Computed values

monoclinic Ba2YInAg2S2Se4 (space group C2/m) / DFT-HSE06 / theoretical energy band gap: 1.40 eV
HfSn2PtSe8, sheet / r2SCAN+D3(BJ)-ATM / conduction band minimum below the vacuum level: 4.89 eV
rhombohedral MgHf2C(11-20) (space group R-3m), 4.9 Å thin film / TM / work function φ: 3.44 eV
monoclinic Fe4Pt3Pd2(0 0 1) (space group C2/m), 7.7 Å thin film / DFT-r2SCAN / D(E) averaged from about 0.2 eV below to about 0.2 eV above EF: 0.596 states/eV per atom / spin polarization near the Fermi level: -60.10 % / largest local magnetic moment (spin contribution): 3.479 μ_B
monoclinic FeNi3B2 (space group C2) / DFT-r2SCAN / D(E) averaged from about 0.4 eV below to about 0.4 eV above EF: 0.558 states/eV per atom / spin polarization near the Fermi level: -32.96 % / largest local magnetic moment (spin contribution): 2.612 μ_B
orthorhombic barium hafnium sulfide (BaHfS3) (space group Cmmm), S-site I (I_S) (6-fold site), on 1 of 18 sublattice sites / r2SCAN+D3(BJ) / substitution energy: 1.53 eV
Au2SiSb5Se6 (space group Cm), far pair / DFT-r2SCAN (remark: doubtful: it includes the strain energy of another functional's geometry) / pair binding energy (negative = bound): 0.153 eV
orthorhombic Ga3NPAs(1 0 0) (space group Imm2), 3.7 Å thin film / DFT-HSE06 / conduction band minimum below the vacuum level: 3.81 eV
monoclinic ordered La2Br2.5Cl0.5(0 1 0) (space group C2/m), 8.0 Å thin film / DFT-PBEsol / D(E) averaged from about 0.2 eV below to about 0.2 eV above EF: 0.926 states/eV per atom
monoclinic Sn3Ge2Si7 (space group Cm), neutral Si vacancy (V_Si) (site 3 of 7), 36-atom supercell / DFT-r2SCAN / D(E) averaged from about 0.4 eV below to about 0.4 eV above EF: 0.101 states/eV per atom
orthorhombic trichromium dicarbide (Cr3C2) (space group Cmcm), Cr-site Fe (Fe_Cr) (site 2 of 2), on 1 of 18 sublattice sites / PET-OMat-S (machine-learned potential) / substitution energy: 0.68 eV
LaZrPd2Sb2, (11-20) film, ≈9-Å-thick layer with the outermost La substituted by Ce, indices in the ordered crystal's lattice basis / DFT-PBEsol / net magnetization: 0.15 Bohr magnetons per atom
monoclinic Ga2AlN3 (space group Cc), Al-site Cd (Cd_Al), on 1 of 6 sublattice sites / DFT-HSE06 (remark: doubtful: the cell isn't fully relaxed) / theoretical widest gap in the density of states around EF: 2.697 eV / theoretical ε(lowest unoccupied) − ε(highest occupied): 0.000 eV / total spin moment per cell: 1 μ_B / largest local magnetic moment (spin contribution): 0.273 μ_B [measured: Ga2AlN3 (alloy, P63mc): band gap 4.09 eV (film, photoluminescence peak)]
pyroxene-type iron metagermanate(0 0 1), 7.5 Å thin film / DFT-r2SCAN (remark: doubtful: the run may have ended in a false, metastable or unconverged electronic or spin state) / work function φ: 4.62 eV
Fe2CoGe (space group F-43m) / DFT-r2SCAN / D(E) averaged from about 0.4 eV below to about 0.4 eV above EF: 0.621 states/eV per atom / spin polarization near the Fermi level: -32.79 % / largest local magnetic moment (spin contribution): 2.851 μ_B
tetragonal Nb2Ru3Al (space group P4/mmm) / DFT-HSE06 / D(E) averaged from about 0.4 eV below to about 0.4 eV above EF: 0.514 states/eV per atom